{"compound": "ZnSiSb2", "space_group": "I-42d", "system": "-0.5% biaxial strain in the (100) plane", "method": "DD-RSH-CAM", "calculated E_g [eV]": 1.06}
{"compound": "Al4NP2As", "space_group": "P-4m2, no. 115", "method": "LAK", "remark": "doubtful", "hole effective mass (harmonic mean over directions) [mₑ]": 0.383}
{"compound": "T′-phase CuLa2O4", "system": "biaxially strained by +1% in the (001) plane", "method": "PBEsol", "V/N [Å³ per atom]": 14.2, "experiment": "unstrained CuLa2O4 (Cmce): volume 13.63 Å³/atom (diffraction)"}
{"compound": "NaAgHgGeSSe3", "space_group": "P1", "method": "PBEsol", "V/N [Å³ per atom]": 25.8}
{"compound": "LaSe2Cl2", "space_group": "C2/m", "method": "optPBE-vdW", "V/N [Å³ per atom]": 31.1}
{"compound": "SnInPdBa", "space_group": "R3m, no. 160", "method": "r2SCAN", "intrinsic resistivity at 300 K [μΩ·cm]": 36.9}
{"compound": "Si7C", "space_group": "Amm2, no. 38", "system": "biaxially strained by -3% in the (010) plane", "method": "HSE06", "near-Fermi-level density of states (DOS, window half-width ≈ 0.2 eV) [states/eV per atom]": 0.072}
{"compound": "AgCu2AlS4", "space_group": "I-42m", "method": "PBEsol", "elastic constant C33 [GPa]": 99.04, "elastic constant C44 [GPa]": 23.62, "VRH Poisson's ratio": 0.415}
{"compound": "AuYC2", "space_group": "Amm2, no. 38", "method": "LDA", "remark": "doubtful: it relaxed to a cell whose proportions differ from the given one's by over 8%", "near-Fermi-level density of states (DOS, window half-width ≈ 0.2 eV) [states/eV per atom]": 0.258, "average Fermi velocity [10⁵ m/s]": 4.984}
{"compound": "GaCuNiPd", "space_group": "I-4m2, no. 119", "method": "PBEsol", "remark": "without LO-TO splitting", "ω_max(Γ) [cm^-1]": 247}
{"compound": "Pb6S5", "space_group": "C2/m, no. 12", "method": "HSE06", "V/N [Å³ per atom]": 27.8}
{"compound": "Rh7Ga", "space_group": "Fm-3m", "system": "+2.4% uniaxial strain along [001], other dimensions held", "method": "r2SCAN", "frequency of the lowest Γ-point optical mode (negative values denote imaginary frequencies) [cm^-1]": 103.4}
{"compound": "Cs4SiGeS6", "space_group": "Cm, no. 8", "method": "PET-MAD-S 1.6 (machine-learned potential)", "Hill-averaged shear modulus G_H [GPa]": 7.98, "aggregate Young's modulus Y (VRH) [GPa]": 20.56, "maximum phonon frequency at Γ (simulation cell) [cm^-1]": 569.4, "mixing energy relative to Cs2SiS3 and Cs2GeS3 in the C2/m structure [meV/atom]": 0.611, "VRH Poisson's ratio": 0.289, "longitudinal sound velocity v_l (polycrystalline) [km/s]": 2.835}
{"compound": "GaAl2As3", "space_group": "R3, no. 146", "method": "optB88-vdW", "calculated direct band gap [eV]": 0.884}
{"compound": "NiGe3Se2Te2", "space_group": "Cm, no. 8", "system": "at the lattice parameters of SnGe3Se2Te2", "method": "LDA", "near-Fermi-level density of states (DOS, window half-width ≈ 0.2 eV) [states/eV per atom]": 0.653}
{"compound": "FeMgO4", "space_group": "Pnc2, no. 30", "system": "at the lattice parameters of MgRuO4", "method": "PBEsol+DMFT", "maximum PM-phase persistent d-shell moment [μ_B]": 2.061, "highest instantaneous on-site magnetic moment of the d electrons [μ_B]": 2.603}